First-principles data

compound, space group, case, theory, remark, result, experiment
SmAuSi, P4/nmm, on the lattice of SmRuSi, PBE, -, net magnetic moment μ 1.9 μB/atom, -
trigonal InScGeS, No. 156, -, PBE+D3(BJ), without LO-TO splitting, top zone-centre optical mode 283 cm⁻¹, -
NbSn3Se8, P-6m2, +1.2% uniaxial strain along [11-20], PBE+D3(BJ), -, c-axis length 23.42 Å; ρ_calc 6.365 g/cm^3; average nearest-neighbor distance 2.735 Å; minimum distance from Se to its nearest neighbors 2.649 Å; distance from Se to its farthest first-shell neighbor 2.791 Å; average Poisson strain -0.332 %, -
rhombohedral PdNiCoWSi8, No. 160, -, PBEsol, -, DOS near E_F (about ±0.4 eV) 0.304 states/eV per atom, -
orthorhombic ordered W0.5Mo0.5Ni, No. 25, +1.6% biaxial strain in the (100) plane, PBEsol, -, DOS near E_F (about ±0.2 eV) 0.853 states/eV per atom; strain-induced change in total energy 9.478 meV atom⁻¹; average in-plane stress (σ_xx + σ_yy)/2 (tensile > 0) 7.601 GPa, -
rhombohedral ordered ScIn0.5Ga0.5O3, No. 146, +1.5% biaxial strain in the (0001) plane, r2SCAN+rVV10, doubtful, m_h* (harmonic average over directions) 2.418 mₑ, -
orthorhombic Pb3S2Se, No. 71, +0.75% uniaxial strain along [100], PET-MAD-S 1.6 (machine-learned potential), without LO-TO splitting, top zone-centre optical mode 199 cm⁻¹, -
orthorhombic vanadium tantalum oxide VTaO4, No. 65, -, PBE, -, mean atomic volume 11 A^3/atom, -
tetragonal Ge, No. 139, -, PBEsol, -, DOS near E_F (about ±0.2 eV) 0.443 states/eV per atom; ⟨v_F⟩ 16.36 10⁵ m/s, -
hexagonal scandium telluride ScTe, No. 194, "+3% uniaxial strain along [11-20], other dimensions held", r2SCAN, -, DOS near E_F (about ±0.2 eV) 0.596 states/eV per atom; strain-induced change in total energy 6.373 meV atom⁻¹; applied uniaxial stress (σ > 0 for tension) 2.726 GPa, -
trigonal ordered Al0.25Ga0.75N, No. 156, -0.75% uniaxial strain along [11-20], r2SCAN, without LO-TO splitting, top zone-centre optical mode 781 cm⁻¹, -
Hg2AsF, P-6m2, +1.5% biaxial strain in the (0001) plane, PBE, -, unit-cell parameter a 4.660 Å; c-axis length 5.365 Å; ρ_calc 8.150 g/cm^3; average nearest-neighbor distance 2.682 Å; minimum distance from As to its nearest neighbors 2.682 Å; distance from As to its farthest first-shell neighbor 2.690 Å, -
trigonal aluminum gallium nitride AlGa2N3, No. 164, -, PBE, -, electron effective mass m* 0.27 mₑ, -
monoclinic palladium nickel germanide PdNi3Ge4, No. 6, at 6 GPa, r2SCAN, -, DOS near E_F (about ±0.2 eV) 0.300 states/eV per atom, -
Zr3Al, Pm-3m, -, PBEsol, -, calculated VBM–CBM gap 0.0 eV, "band gap = 0 eV (a metal, no gap)"
Rb2CuSbCl6, P-3m1, -, PET-OMat-S (machine-learned potential), without LO-TO splitting, top zone-centre optical mode 247 cm⁻¹, -
hexagonal BN, -, +1% uniaxial strain along [1-100], LDA, -, calculated E_g (direct) 3.375 eV, "BN (hexagonal (layered), P63/mmc): smallest direct gap = 6.42 eV (film, 300 K, photocurrent excitation spectroscopy)"
orthorhombic Ir-Co compound Ir3Co, No. 65, "+2.25% biaxial strain in the (001) plane, other dimensions held", PBEsol, -, average nearest-neighbor distance 2.677 Å; minimum distance from Co to its nearest neighbors 2.677 Å; distance from Co to its farthest first-shell neighbor 2.714 Å, -
Au3In5Sn3Sb, Amm2, +1.5% biaxial strain in the (001) plane, PBEsol, -, unit-cell parameter a 4.709 Å; unit cell dimension b 9.912 Å; c-axis length 13.28 Å; ρ_calc 8.802 g/cm^3; average nearest-neighbor distance 2.865 Å; minimum distance from Sb to its nearest neighbors 3.047 Å, -
GeSi2O6, C222, -1.6% biaxial strain in the (001) plane, PBE, -, mean atomic volume 15 A^3/atom, -
Ba2ScTaO6, P4/mmm, -, r2SCAN, -, formation enthalpy -3.4 eV atom⁻¹, -
orthorhombic titanium molybdenum nitride TiMo3N2, No. 44, -, PET-MAD-S 1.6 (machine-learned potential), -, mean atomic volume 12 A^3/atom, -
InGa2PBi2, P3m1, -, PBEsol, -, ρ_calc 6.607 g/cm^3; average nearest-neighbor distance 2.593 Å; unit-cell parameter a 4.331 Å; c-axis length 10.88 Å; average Bi-site bond length (4 nearest neighbors) 2.775 Å, -
tetragonal VSiO4, No. 109, -, r2SCAN, -, maximum local spin moment 1.030 μB, -